InGaAs2N4 [P3m1]; HSE; calculated band gap 0.00 eV
Ca2AgAuP2 [P-6m2], keeping the Sr2AgAuP2 lattice; LDA; calculated band gap 0.00 eV
MoSTe [P3m1], (0001) plane strained biaxially by +1.5%; LDA; calculated band gap 0.00 eV
Ga6P3As2Sb [Cm], (010) plane strained biaxially by +2%; GGA-PBEsol; calculated band gap 0.00 eV
cinnabar-type HgSe [P3221], -0.5% biaxial strain in the (0001) plane; LDA; calculated band gap 0.53 eV [measured: unstrained HgSe (F-43m): band gap = 0.0 eV (zero-gap material)]
MnBi2Se2Te2, 2D slab; WC; calculated band gap 0.39 eV
tetragonal BaTiO3 [P4mm]; GW (G0W0@PBE); calculated band gap 3.36 eV [measured: band gap = 3.2 eV (tetragonal, approximate)]
Al3PAs2 [Imm2], +2% uniaxial strain along [010]; LDA; calculated band gap 1.29 eV
LuAuSn [F-43m], P = 3 GPa; r²SCAN (remark: doubtful: so small a gap may close between the k-points); calculated band gap 0.08 eV
calcium hydride chloride, 2D slab; PBE+SOC; calculated band gap 3.90 eV
lanthanum oxytelluride [I4/mmm], +2% biaxial strain parallel to (001), zero out-of-plane strain; LDA; calculated band gap 1.88 eV
PtGe4 [P4/nbm]; GGA-PBEsol; calculated band gap 0.00 eV
ordered Sn0.5Ge0.5Se, 2D slab; HSEsol; calculated band gap 1.47 eV
ideal β-cristobalite germanium dioxide; HSE; calculated band gap 4.81 eV [measured: GeO2 (rutile, P42/mnm): band gap = 4.68 eV (10 K, optical absorption)]
HfS2, sheet, +1% uniaxial strain along a shortest lattice vector; GLLB-SC; calculated band gap 2.52 eV
ordered CdSe0.5S0.5 [F-43m]; revPBE; calculated band gap 0.80 eV